Calculated properties

Q: What does hybrid DFT (HSE06) give for a neutral phosphorus-site vacancy (VP) in Al₃P₂Sb (#44) (supercell size: 54 atoms)?
A: The largest spin moment on one atom is 0.093 μB.

Q: What does HSEsol give for a phosphorus-for-oxygen substitution (PO) (4-fold site) in γ-Ba₄Ta₂O₉ (#176) (1 in every 18 substituted) (remark: doubtful: differences from other cells or methods may come from unequal k-meshes, smearings or other settings)?
A: The largest spin moment on one atom is 0.510 μB.

Q: What does DFT (r2SCAN) give for the (001) facet of LaCrF₆ (#225) (film 8.4 angstroms in thickness)?
A: The largest spin moment on one atom is 2.433 μB.

Task: estimate the DFT (PBEsol) result for an indium-for-copper substitution (InCu) (site 1 of 2) in Cu₃Nb₂O₈ (#2) (1 in every 6 substituted) (remark: not the ground state).
Answer: largest spin moment on one atom 0.584 μB

Q: What does hybrid DFT (HSE06) give for a (100)-oriented film of LaTaGe (thickness ≈ 8 Å, indices referred to the ordered cell, Ce substituted for the outermost La)?
A: The largest spin moment on one atom is 1.077 μB.

Q: What does DFT (r2SCAN) give for the (100) facet of CaNi₂O₅ (#59) (film 8.9 angstroms in thickness)?
A: The largest spin moment on one atom is 0.792 μB.

Q: What does DFT (LDA) give for a niobium-for-zirconium substitution (NbZr) in ZrTiF₆ (#166) (1 in every 4 substituted)?
A: The largest spin moment on one atom is 1.339 μB.

Task: estimate the hybrid DFT (HSE06) result for the (110) facet of B1 neodymium mononitride (film 3.5 angstroms in thickness).
Answer: largest spin moment on one atom 2.836 μB

Task: estimate the hybrid DFT (HSE06) result for S substituting for N in Na5MoNO4 (Cmcm) (1 in 4) (remark: doubtful: two programs disagree under PBEsol).
Answer: largest spin moment on one atom 0.521 μB

As measured, Ca2CuFeO3S (P-42m) has an ordered moment of 3.78 μB (for Fe, 8 K, neutron powder diffraction).
Task: estimate the HISS result for Ca₂CuFeO₃S (#129).
Answer: largest spin moment on one atom 4.090 μB

Q: What does DFT (r2SCAN) give for the (001) facet of NaVF₄ (#14) (film 3.7 angstroms in thickness)?
A: The largest spin moment on one atom is 1.578 μB.

Task: estimate the DFT (PBEsol) result for a (110)-oriented film of HoPO₄ (holmium orthophosphate) (~10 Å thick).
Answer: largest spin moment on one atom 3.880 μB

Q: What does DFT (r2SCAN) give for a chlorine-for-oxygen substitution (ClO) in SrRu₂O₆ (#162) (1 in every 18 substituted) (remark: doubtful)?
A: The largest spin moment on one atom is 1.589 μB.

Task: estimate the DFT (LDA) result for MnZnTi₂O₆ (#146).
Answer: largest spin moment on one atom 4.590 μB

Task: estimate the DFT (PBEsol) result for a molybdenum-for-gallium substitution (MoGa) in 3R-copper gallium oxide (dopant: Mo, 14.3%) (remark: doubtful: two programs disagree under PBEsol).
Answer: largest spin moment on one atom 1.560 μB

Q: What does TM give for a free-standing 2D crystal of MnS₂ (manganese disulfide)?
A: The largest spin moment on one atom is 2.941 μB.